Calculated properties

## paraelectric antimony sulphoiodide
G0W0 with spin-orbit coupling results
calculated bandgap energy: 2.3 eV
observed: optical gap = 1.95 eV (paraelectric, 300 K, optical absorption edge)

## InOF (indium oxide fluoride) (space group Fddd, #70)
r2SCAN meta-GGA results
mean atomic volume: 13 Å3/atom
observed: volume = 12.48 Å³/atom (diffraction)